LiH2SI (Pmma) was studied in HSE06, where its calculated minimum direct band gap equals 4.97 eV.
Within r²SCAN, MgIr2Al (P4/mmm) is found to have a 300 K resistivity of 8-nm-wide square nanowires calculated with the r²SCAN functional of 9.1 μΩ·cm.
Within r²SCAN, theta-tantalum nitride is found to have a spectral width of the hyperbolic region of 0.00 eV, a L* of 70, a quasi-static Q_LSPR (−ε1/ε2) at 633 nm of 0.00 and an optical reflectivity at a wavelength of 633 nm of 41 %.
Within r²SCAN, zinc metavanadate (R3, No. 146) is found to have a volume per atom of 10.8 Å^3/atom. When ZnV2O6 (C2) is measured, the volume is 11.07 Å³/atom (diffraction).
Ga7 P1 Sr1 (I4mm, No. 107) was studied in PBEsol, where its net magnetic moment μ equals 0.00 Bohr magnetons per atom.
Within r²SCAN, O4 Pr4 Se3 (Amm2, No. 38) (remark: without LO-TO splitting) is found to have a highest-frequency Γ mode without LO–TO splitting of 498 cm^-1.
palladium hydride (R3m, No. 160) was studied in phonons alone in r²SCAN, at 300 K, where its mean free path of conduction electrons at room temperature with the r2SCAN meta-GGA equals 3.3 nm.
Within r²SCAN, Li2 Na1 Sb1 (F-43m, No. 216) is found to have a static k value of 38.7.
H1 Mg1 P1 (C2, No. 5) was studied in r²SCAN, where its ε∞ equals 5.28, its lowest optical phonon frequency at Γ equals 87 cm^-1, its maximum phonon frequency ω_max at Γ (with NAC) equals 2389 cm^-1 and its mean polar phonon frequency equals 184 cm^-1.
Mg13 N12 Sr5 (P-62m, No. 189) (treated as non-magnetic) was studied in r²SCAN+rVV10, where its theoretical density equals 3.69 g cm⁻³ and its cohesive energy equals 3.89 eV atom⁻¹.
Pb2SnF6 (Aem2) was studied in r²SCAN, where its net magnetic moment μ equals 0.00 Bohr magnetons per atom.
Within r²SCAN+rVV10, Zn2I3Cl (C2) is found to have a net magnetic moment μ of 0.00 Bohr magnetons per atom.
TlCu4Se3 (P4/mmm) was studied in r²SCAN, where its theoretical density equals 7.44 g cm⁻³, its signed distance to the hull of all other phases (positive above) equals 18 meV atom⁻¹, its cohesive energy equals 3.40 eV atom⁻¹ and its electronic density of states at the Fermi level N(EF) equals 0.35 per eV per atom.
BaI2 (P-62m) was studied in HSE06, where its calculated E_gap equals 3.88 eV.
Within r²SCAN, Ta2Ni2Ru (I4/mmm) is found to have an rms Fermi velocity of 2.73 10⁵ m/s.
Within r²SCAN, Na1 O6 Sb1 Te1 (P312, No. 149) is found to have a volume per atom of 13.4 Å^3/atom.
Within r²SCAN, O6 Sb1 Si1 Y1 (P312, No. 149) is found to have a ΔEf of -2.70 eV atom⁻¹.
Within r²SCAN+rVV10, ZrOF2·2H2O (Pnnm, No. 58) is found to have a calculated minimum direct band gap of 4.37 eV.
Within r²SCAN+rVV10, K1 Mo3 S3 (P6_3/m, No. 176) is found to have a spectral width of the transparent region above the lowest plasmon frequency of 1.19 eV, a spectral width of the hyperbolic region of 0.49 eV, a CIE 1976 a,b chroma of 9, a L* of 67, an a* (redness/greenness) of 0.00 and a color coordinate b* of -9.
Within r²SCAN, Al1 B4 Be2 (Immm, No. 71) is found to have a theoretical density of 2.68 g cm⁻³, a signed distance to the hull of all other phases (positive above) of 137 meV atom⁻¹, a cohesive energy of 5.09 eV atom⁻¹ and an electronic density of states at the Fermi level N(EF) of 0.12 per eV per atom.
Within r²SCAN, Sr2CoScPO3 (P4/nmm) is found to have a ΔEf of -2.60 eV atom⁻¹.
Within r²SCAN, CrB-type ScGa is found to have a ΔEf of -0.68 eV atom⁻¹.
KZn(BH4)3 (R3) was studied in HSE06, where its calculated E_gap equals 7.34 eV.
Within HSE06, Be1 F4 K1 Li1 (R3, No. 146) is found to have a calculated minimum direct band gap of 9.24 eV.
K2AgSbS3 (P213) was studied in r²SCAN, where its ΔEf equals -0.85 eV atom⁻¹.
Al2 Mg1 S2 Se2 (R-3m, No. 166) was studied in r²SCAN+rVV10, where its net magnetic moment μ equals 0.00 Bohr magnetons per atom.
Sb2 Zn1 (P4_32_12, No. 96) was studied in r²SCAN, of the electrons alone, at long wavelengths, where its birefringence equals 0.197 and its index of refraction (n) equals 4.880.
Within Boltzmann equation in PET-MAD, on a structure that the potential relaxed and DFT didn't, Al1 C1 O1 Sc1 (R-3m, No. 166) (temperature: 300) is found to have a relative coherence contribution to the lattice thermal conductivity at room temperature (BTE, machine-learned potential) of 1 %, a 4-phonon scattering normalised by total scattering for heat-transporting modes at room temperature (phonon Boltzmann equation, MLFF) of 6 % and a thermal-conductivity-weighted median phonon mean free path at room temperature from the BTE with a machine-learning interatomic potential of 39.0 nm.
K4RhPdC4 (P-3m1) was studied in r²SCAN+rVV10, where its volume per atom equals 23.7 Å^3/atom.
Within r²SCAN+rVV10, Ge3 La2 Li2 (Cmcm, No. 63) (wavelength: 633, thickness: 10) is found to have a minimum plasma frequency over polarization directions of 1.18 eV, an optical reflectivity at a wavelength of 633 nm of 45 %, a quasi-static Q_LSPR (−ε1/ε2) at 633 nm of 0.00, a L* of 74, an a* (redness/greenness) of 0.00 and a color coordinate b* of 2.
Within HSE06, Na3Ca2TaO6 (Fddd) is found to have a calculated E_gap of 5.93 eV.
Ge1 Rb2 S3 (C2/m, No. 12) was studied in the Bethe-Salpeter equation (on r²SCAN's bands), where its BSE binding energy of the lowest singlet exciton equals 1.228 eV, its first bright exciton energy above S1 equals 675 meV, its total oscillator strength of the lowest bright exciton equals 0.32 per nm³, its polarization-maximized oscillator strength of the lowest bright excitonic transition equals 1.0 per nm³ and its ΔEST equals 213.8 meV.